First-principles data

NbO₂ [P6₃/mmc, No. 194]; HSE06+D3(BJ); volume: 11.8 Å³ per atom [measured: NbO2 (I41/a): volume 11.71 Å³/atom (diffraction)]